Computed values

DFT-LDA run on Nb4N3 [Fmmm, no. 69] finished: lattice parameter a = 6.134 Å, lattice constant b = 6.140 Å, lattice constant c = 8.536 Å, mass per unit volume = 8.546 g/cm3, mean nearest-neighbour (NN) spacing = 2.145 Å, average distance d_avg from N to the 6 nearest atoms = 2.161 Å [lab value: NbN0.75 (alloy, tetragonal, I4/mmm): density 8.32 g/cm³ (300 K, 42.9 at.% N)]
DFT (PBE) run on NbTaC [P31m, no. 157] finished: density of states N(E) averaged over approximately EF ± 0.4 eV = 0.429 states/eV per atom
DFT (PBEsol) run on NbAsP (100) [C2/m, no. 12], 11.9 Å slab finished: density of states N(E) averaged over approximately EF ± 0.2 eV = 0.332 states/eV per atom
DFT (PBEsol) run on CrTe, slab model of the (10-10) surface, t ≈ 10 Å, outermost Te atoms replaced with S finished: net magnetization = 1.9 Bohr magnetons per atom
HSEsol run on LuScSbBi, slab model of the (11-20) surface, t ≈ 9 Å, outermost Bi atoms replaced with P finished: ionisation energy = 4.4 eV
DFT (PBEsol) run on CdZnTe2 [P3m1], In substituting for Cd (site 2 of 3), 16.7% In finished: lattice parameter a = 4.419 Å, lattice constant c = 22.30 Å, average distance from the dopant site to its 4 nearest neighbors = 2.932 Å, atomic volume change ΔΩ/Ω0 = 1.428 %
optB88-vdW run on TaS2, 2D sheet (remark: doubtful) finished: density of states N(E) averaged over approximately EF ± 0.4 eV = 0.624 states/eV per atom
DFT (PBEsol) run on PrSr2SbO6 [Fm-3m, no. 225] finished: calculated electronic band gap = 0.0 eV
DFT (PBEsol) run on Al2InAs2Sb (010) [Imm2, no. 44], 8.5 Å slab finished: ionisation energy = 4.7 eV
DFT (PBE) run on Ca2NCl (11-20) [P-3m1, no. 164], 3.6 Å slab finished: specific surface energy = 0.6 J/m²
DFT-LDA run on Ga2InP3 (100) [Imm2, no. 44], 7.9 Å slab (remark: doubtful: it includes the strain energy of another functional's geometry) finished: specific surface energy = 0.9 J/m²
rev-vdW-DF2 run on SnCuO2 [P4mm, no. 99] finished: lattice parameter a = 3.828 Å, lattice constant c = 4.369 Å, mass per unit volume = 5.558 g/cm3, mean nearest-neighbour (NN) spacing = 2.025 Å, average interlayer spacing = 4.369 Å
vdW-DF-cx run on GaCoNa2O4 (010) [C2/m, no. 12], 4.4 Å slab finished: calculated electronic band gap = 0.0 eV
HSE06 hybrid DFT run on AlN (11-20), 6.3 Å slab finished: EA = 2.7 eV [lab value: AlN (P63mc): electron affinity 1.9 eV]
r²SCAN+D3(BJ)-ATM run on BP (11-20) [R-3m, no. 166], 9.7 Å slab finished: specific surface energy = 2.3 J/m²
DFT (PBE) run on Ga2CS [P3m1, no. 156], neutral Ga vacancy (4-fold site), +2% biaxial strain in the (0001) plane of the ordered structure, 36-atom supercell, referenced to the pure elements (remark: doubtful) finished: formation energy = 2.9 eV
DFT (PBEsol) run on B2NAs (010) [Cm, no. 8], 8.4 Å slab finished: ionisation energy = 5.1 eV
r2SCAN meta-GGA run on ordered Ge0.5Si2.5N4 [Pm, no. 6], neutral Si interstitial, 28-site supercell, all Δμ = 0 relative to the elemental phases (remark: doubtful: it includes the strain energy of another functional's geometry) finished: formation energy = 3.5 eV
HSE06@PBE run on rutile GeO2 [P42/mnm], (100) surface, 8.8 Å film finished: EA = 6.0 eV
DFT (PBEsol) run on fcc Ir [Fm-3m] finished: density of states N(E) averaged over approximately EF ± 0.4 eV = 0.942 states/eV per atom, ħω_p (directional average) = 10.68 eV, product of resistivity and electron mean free path, averaged over directions = 3.678 10⁻¹⁶ Ω m² [lab value: Ir (Fm-3m): product of resistivity and mean free path 3.8 10⁻¹⁶ Ω m² (film, 295 K, by Fuchs' model, Fuchs-Sondheimer fit of resistivity against thickness)]
DFT (PBE) run on α-Ga2O3 (0001), 4.5 Å slab finished: ionisation energy = 6.2 eV
EAM (force field) run on NiFe4 [I4/mmm, no. 139] (remark: without LO-TO splitting) finished: maximum zone-center phonon frequency (no LO-TO splitting) = 360 cm-1
DFT (PBE) run on Pb2HfTiO6 [Amm2] finished: lattice parameter a = 4.048 Å, lattice constant b = 8.047 Å, lattice constant c = 8.604 Å, mass per unit volume = 8.732 g/cm3, mean nearest-neighbour (NN) spacing = 2.043 Å, average distance d_avg from Ti to the 5 nearest atoms = 1.965 Å
DFT (PBEsol) run on ordered Sn0.5Ge0.1Si0.4 [Cm, no. 8], neutral interstitial Li atom, 30-site supercell, all Δμ = 0 relative to the elemental phases finished: formation energy = -0.1 eV